DFT results

ordered GaTe0.5Se0.5 (space group P-3m1), nanosheet, 1 monolayer; r²SCAN+D3(BJ) (remark: doubtful); ionization energy 5.3 eV
ZrSSe (space group P3m1), sheet, 4 layers; HSE06@PBE (remark: doubtful); ionization energy 6.1 eV
Sb2SnTe4 (space group R-3m), nanosheet, 1 monolayer; r²SCAN+rVV10; ionization energy 5.0 eV
Mg2SnSiN4 (space group I-4), (100) surface, 11.8 Å film; DFT-HSE06; ionization energy 5.7 eV
ordered Cd0.5Hg0.5S (space group R3m), (11-20) surface, 4.1 Å slab; DFT-PBE; ionization energy 5.7 eV
ordered Mg0.5Zn0.5O (space group P3m1), (11-20) surface, 9.8 Å slab; HSE03; ionization energy 6.7 eV
In2AlP2As (space group Imm2), (100) surface, 8.3 Å film; rev-vdW-DF2; ionization energy 5.5 eV
CrGeTe3, vanadium at the Cr position in a sheet, 1 out of 6; DFT-PBE; ionization energy 5.0 eV
Ge, (0 0 1) surface, hydrogen-terminated film, 8.5 Å thick; DFT-PBEsol; ionization energy 4.8 eV
SnSiO4 (space group P21/c), (010) surface, 6.8 Å film; DFT-PBEsol; ionization energy 7.9 eV
As2Se3 (space group P21/c), sheet, 2 layers; PBE+D3(BJ); ionization energy 5.1 eV
Ca2N3V (space group C2/c), (0 0 1) surface, 5.7 Å slab; DFT-r2SCAN; ionization energy 4.4 eV
KS2Y (space group R-3m), (11-20) surface, 8.1 Å slab; HSE06@PBE; ionization energy 5.4 eV
CoTa2O6 (space group P42/mnm), (001) surface, 4.5 Å film; DFT-HSE06; ionization energy 8.8 eV
Cd2MgSeTe2 (space group Cm), (0 1 0) surface, 11.2 Å slab; DFT-PBEsol; ionization energy 5.6 eV
theta-Al2O3 (space group C2/m), (110) surface, 5.7 Å film; DFT-PBE; ionization energy 7.1 eV
BN, neutral V_B center in a sheet, supercell of 32 atoms at an in-plane biaxial strain of +1.6%; DFT-PBE; ionization energy 5.9 eV
ordered LiCl0.75Br0.25 (space group R-3m), (11-20) surface, 3.7 Å slab; DFT-PBE; ionization energy 6.9 eV
AlBGaInSb4 (space group Cm), (0 1 0) surface, 4.3 Å slab; DFT (LDA); ionization energy 5.2 eV
B1 ClCs, (1 1 0) surface, 12.2 Å slab; DFT-PBEsol; ionization energy 5.5 eV; vs experiment: ClCs (Pm-3m): ionisation energy = 7.71 eV (photoelectric threshold)
3R-MoS2 (space group R3m), sheet, 3 layers; rev-vdW-DF2 (remark: doubtful); ionization energy 5.4 eV; vs experiment: MoS2 (2H monolayer, P63/mmc): ionisation energy = 6.02 eV (monolayer, UPS)
HfLi2N2 (space group P-3m1), (10-11) surface, 5.0 Å slab; DFT-PBE; ionization energy 2.7 eV
vacancy-ordered double perovskite Br6Rb2Sn (space group Fm-3m), (1 1 1) surface, 6.1 Å slab; DFT-PBEsol; ionization energy 6.4 eV
Al3AsPSb (space group Cm), (0 1 0) surface, 8.2 Å slab; DFT-PBE; ionization energy 5.2 eV